Calculated properties

According to AM05, orthoferrite samarium ferrite (Pnma) has a lattice constant a of 5.639 Å, a lattice constant b of 7.614 Å and a lattice constant c of 5.315 Å. When it is measured, a = 5.591, b = 7.711, c = 5.402 Å (295 K, powder XRD, on the paper's own axes).
According to rVV10, tetragonal bismuth(III) oxybromide (P4/nmm) has a lattice constant a of 3.988 Å and a lattice constant c of 8.237 Å. Experiment gives it a = 3.92, c = 8.09 Å (PbFCl type).